DFT-PBEsol run on CsCl-type ScRu, at 8 GPa finished: volume = 15 Å³/atom; vs measured: ScRu (Pm-3m) at ambient pressure: volume 16.43 Å³/atom (diffraction)
PBE+U run on Eu₂Cu₂Cd (space group P4/mbm) finished: volume = 25 Å³/atom
DFT (LDA) run on SnMoO₅ (space group Amm2) finished: volume = 14 Å³/atom
PET-MAD-S 1.6 (machine-learned potential) run on AuLi₂F₃ (space group I4/mmm) (remark: doubtful: it relaxed to a cell whose proportions differ from the given one's by over 8%) finished: volume = 13 Å³/atom
PET-OMAD-S+D3(BJ) (machine-learned potential) run on InGaSeTe (space group R3m), +3% biaxial strain in the (0001) plane finished: volume = 29 Å³/atom
DFT-PBEsol run on cubic cesium cadmium chloride (space group Pm-3m), +3% biaxial strain in the (001) plane finished: volume = 29 Å³/atom; vs measured: unstrained CsCdCl3 (Pm-3m): volume 28.12 Å³/atom (diffraction)
DFT (r2SCAN) run on CsKClI (space group R3m) finished: volume = 44 Å³/atom
MACE-MPA-0 (machine-learned potential) run on AlGe2TaO6 (space group P4/mmm) finished: volume = 12 Å³/atom
DFT-PBE run on Rb₂Zr₂O₅ (space group P4/mmm) finished: volume = 17 Å³/atom
Tersoff (force field) run on high quartz (silica), -0.5% uniaxial strain along [11-20] finished: volume = 14 Å³/atom; vs measured: unstrained SiO2 (P6222): volume 13.23 Å³/atom (diffraction)
PET-OMat-S (machine-learned potential) run on TiCrRuN₃ (space group P3m1), at 6 GPa finished: volume = 9 Å³/atom
DFT-PBEsol run on Cd2Hg3SeTe4 (space group Imm2) finished: volume = 33 Å³/atom
optB88-vdW run on cubic perovskite STO, -2% uniaxial strain along [001] finished: volume = 12 Å³/atom; vs measured: unstrained SrTiO3 (Pm-3m): volume 11.85 Å³/atom (diffraction)
DFT-PBEsol run on WPO₅ (space group P4/nmm) finished: volume = 11 Å³/atom; vs measured: WPO5 (Pna21): volume 13.67 Å³/atom (diffraction)
r2SCAN+D3(BJ) run on HfSnSe₂Te₂ (space group Pm), -1.2% biaxial strain in the (100) plane finished: volume = 29 Å³/atom
MACE-MPA-0 (machine-learned potential) run on Hf2NbNiSi4 (space group Pm) finished: volume = 15 Å³/atom
PBE+D3(BJ) run on Na2Bi2SO3 (space group Imm2) finished: volume = 20 Å³/atom
DFT-PBE run on Pb2HfRuO6 (space group Fm-3m), +2.25% uniaxial strain along [110] finished: volume = 13 Å³/atom
SevenNet-l3i5 (machine-learned potential) run on Sr2HfRuO6 (space group I4/m), +2.4% uniaxial strain along [110] finished: volume = 13 Å³/atom
DFT-PBEsol run on ordered Sn₀.₂₅Ge₀.₇₅ (space group R3m), +1% biaxial strain in the (0001) plane finished: volume = 26 Å³/atom
DFT-PBEsol run on CoCu₂ (space group Fm-3m) finished: volume = 13 Å³/atom
DFT-PBEsol run on Co₂AgCu (space group R3m), +1% biaxial strain in the (0001) plane finished: volume = 12 Å³/atom
DFT (r2SCAN) run on Cd4SnS3Te2 (space group I4mm) finished: volume = 25 Å³/atom
Stillinger-Weber (force field) run on sphalerite-type cadmium telluride finished: volume = 34 Å³/atom; vs measured: volume 34.01 Å³/atom (diffraction)
DFT (r2SCAN) run on ordered Si₀.₅Sn₀.₅ (space group I-4m2), at 1.5 GPa finished: volume = 21 Å³/atom
DFT (r2SCAN) run on tungsten(VI) oxide (WO₃) (space group P4/ncc), at 8 GPa finished: volume = 13 Å³/atom; vs measured: WO3 (P4/ncc) at ambient pressure: volume 13.74 Å³/atom (diffraction)
DFT-PBEsol run on NiFe (space group C2/m), +1.5% biaxial strain in the (001) plane finished: volume = 11 Å³/atom; vs measured: unstrained NiFe (P4/mmm): volume 11.49 Å³/atom (diffraction)
DFT (r2SCAN) run on InAl₂GaAs₃Sb (space group Cm), Cm order with 46% unlike pairs finished: volume = 26 Å³/atom
DFT (r2SCAN) run on Au₉InSn₂ (space group P2), +3.6% biaxial strain in the (001) plane finished: volume = 19 Å³/atom
SevenNet-l3i5 (machine-learned potential) run on Rb₂Hf₂O₅ (space group P4/mmm) finished: volume = 17 Å³/atom
PET-OMAD-S (machine-learned potential) run on InAl₂P₃ (space group I-4m2) finished: volume = 22 Å³/atom
PET-MAD-S 1.6 (machine-learned potential) run on Hf₃Si₃N₈ (space group R-3m) finished: volume = 11 Å³/atom